With r2SCAN, we obtain for InAu₅Al (space group P4/mmm) a computed VBM–CBM gap of 0.0 eV.
With HSE06, we obtain for Ga3Al2P4Sb (space group R3m) a computed VBM–CBM gap of 0.6 eV.
Calculations on MoIrNiZn (space group I-4m2) with HSE06 yield a computed VBM–CBM gap of 0.0 eV.
Calculations on CaAl2Si2-type BaMg₂As₂ (space group P-3m1) with GLLB-SC yield a computed VBM–CBM gap of 2.3 eV.
With PBEsol+DMFT, we obtain for Ti2C (space group Pnnm) (on the lattice of Sc2C) a computed VBM–CBM gap of 0.0 eV.
Calculations on PdS₂Cl₆ (space group P-1) (at 4 GPa) with r2SCAN+D3(BJ) yield a computed VBM–CBM gap of 1.2 eV.
With GW (G₀W₀@HSE06), we obtain for NaAg₃TiS₄ (space group P-43m) a computed VBM–CBM gap of 2.7 eV.
Calculations on TiRhCuSi₂ (space group I-4m2) with HSE12 yield a computed VBM–CBM gap of 0.0 eV.
With TASK, we obtain for BaAg₂SnS₄ (space group I222) (-3.6% uniaxial strain along [010], other dimensions held) a computed VBM–CBM gap of 1.4 eV. When unstrained BaAg2SnS4 (orthorhombic, I222) is measured, the band gap is 1.77 eV (single crystal).
With PBEsol+U+SOC, we obtain for Na₂NiO₂ (space group P-3m1) a computed VBM–CBM gap of 0.0 eV.
With DD-r2SCANH, we obtain for MnGa2S4 (space group I-4) (+1.5% biaxial strain in the (001) plane) a computed VBM–CBM gap of 3.6 eV. Experimentally, unstrained MnGa2S4 (I-4) has a band gap of 3.75 eV (single crystal, along c, spectroscopic ellipsometry).
With HSE06, we obtain for MgZnSiO₄ (space group Cmc2₁) a computed VBM–CBM gap of 5.1 eV.
Calculations on ordered KAuSe₀.₅S₁.₅ (space group Amm2) with TASK yield a computed VBM–CBM gap of 1.5 eV.
With PBEsol, we obtain for PbC₂N₂S₂ (space group C2/c) a computed VBM–CBM gap of 2.5 eV.
Calculations on GaPO₄ (space group I-4) (+1.5% uniaxial strain along [110], other dimensions held) with DSH yield a computed VBM–CBM gap of 9.9 eV. As measured, unstrained GaPO4 (P3121) has a band gap of 7.1 eV.
With LDA, we obtain for BaN₆ (space group Fddd) a computed VBM–CBM gap of 3.6 eV.
With BEEF-vdW, we obtain for Nb₃Al₅ (space group Cmmm) a computed VBM–CBM gap of 0.0 eV.
Calculations on Zr₂TiSe₆ (space group C2/m) with HISS (remark: doubtful) yield a computed VBM–CBM gap of 1.0 eV.
With HSEsol, we obtain for CaMg2Se3 (space group Immm) a computed VBM–CBM gap of 3.1 eV.
With PBEsol, we obtain for Pb₃Ge₂Sn (space group Imm2) a computed VBM–CBM gap of 0.0 eV.
Calculations on Sr3Bi2Se4Te2 (space group R-3m) with HISS yield a computed VBM–CBM gap of 1.4 eV.
With HSE06, we obtain for InPt2Te3 (space group P-3m1) a computed VBM–CBM gap of 0.0 eV.
Calculations on ilmenite-type ZnTiO₃ (+2.25% uniaxial strain along [0001]) with HSE06 yield a computed VBM–CBM gap of 4.7 eV. As measured, unstrained ZnTiO3 (R-3) has a band gap of 3.1 eV.
With LDA (VWN), we obtain for HfAu4 (space group I4/m) (-0.5% uniaxial strain along [001]) a computed VBM–CBM gap of 0.0 eV.
With r2SCAN-L, we obtain for LaRuNiP₂ (space group I-4m2) a computed VBM–CBM gap of 0.0 eV.
Calculations on Bi₂Se₃ (space group P2₁/m) (-4.5% biaxial strain in the (100) plane, other dimensions held) with HSE06 yield a computed VBM–CBM gap of 1.3 eV. Measurements on unstrained Bi2Se3 (tetradymite, R-3m) find a band gap of 0.27 eV (298 K).
Calculations on Sc₂NS (space group P6₃/mmc) with HSE06 yield a computed VBM–CBM gap of 0.0 eV.
Calculations on antiperovskite Sc₃InN (space group Pm-3m) (-2.4% uniaxial strain along [110]) with PBEsol yield a computed VBM–CBM gap of 0.0 eV.
Calculations on K₃VO₄ (space group I-42m) (+1% biaxial strain in the (001) plane) with HSE06 yield a computed VBM–CBM gap of 5.2 eV.
With DD-r2SCANH, we obtain for BaO₄Br₂ (space group Ccce) a computed VBM–CBM gap of 4.8 eV.
Calculations on Al₂NP (space group Pmc2₁) (-4.5% uniaxial strain along [010]) with HSE06 yield a computed VBM–CBM gap of 1.7 eV.
Calculations on Sr4SbPBr2 (space group I-4m2) (at 1 GPa) with optB88-vdW yield a computed VBM–CBM gap of 1.2 eV.